Simulation summary

formula	symmetry	observed	functional	result
monoclinic Bi₂O₅Te	Cm, No. 8	Bi2O5Te (Aem2): band gap = 3.21 eV	HSE06	calculated least direct gap 3.71 eV
orthorhombic SnCdYSbO₇	Imma, No. 74	-	HSE06	calculated least direct gap 3.84 eV
rhombohedral InCdSrSbO₆	R3, No. 146	-	HSE06	calculated least direct gap 3.29 eV; density 6.45 g/cm³
PbSnO3	R3c	PbSnO3 (Fd-3m): band gap = 2.8 eV (powder, UV-vis diffuse reflectance)	HSE06	calculated least direct gap 3.77 eV